First-principles data

tetragonal GeSb<sub>2</sub>S<sub>4</sub> (I-4m2) by DFT (LDA) → cell volume per atom 22.0 Å3/atom
rhombohedral Co<sub>2</sub>Ni<sub>3</sub>Si<sub>10</sub> (cobalt nickel silicide) (R-3m), +1.5% [0001] uniaxial strain by DFT (LDA) → cell volume per atom 12.6 Å3/atom
trigonal Ge<sub>2</sub>C (P3m1), at 6 gigapascals by MACE-MPA-0 (machine-learned potential) → cell volume per atom 14.5 Å3/atom
tetragonal ordered SrZr<sub>0.5</sub>Ti<sub>0.5</sub>O<sub>3</sub> (I4/m), at 3 gigapascals by DFT-PBEsol → cell volume per atom 12.5 Å3/atom
hexagonal Zr<sub>4</sub>ZnPbC<sub>2</sub> (zirconium zinc lead carbide) (P-6m2) by MACE-MPA-0 (machine-learned potential) → cell volume per atom 17.8 Å3/atom
monoclinic ordered Zr<sub>1.5</sub>Ti<sub>0.5</sub>N (Pm), ε<sub>biax</sub> = +1.2% in the (010) plane by PET-MAD-S 1.6 (machine-learned potential) → cell volume per atom 15.4 Å3/atom
h-ScN, initial space group P63/mmc by DFT-PBE → cell volume per atom 13.6 Å3/atom; vs observed: ScN (Fm-3m): volume = 10.94 Å³/atom (diffraction)
InGaP2 (Pmmn) by DFT-PBEsol → cell volume per atom 22.1 Å3/atom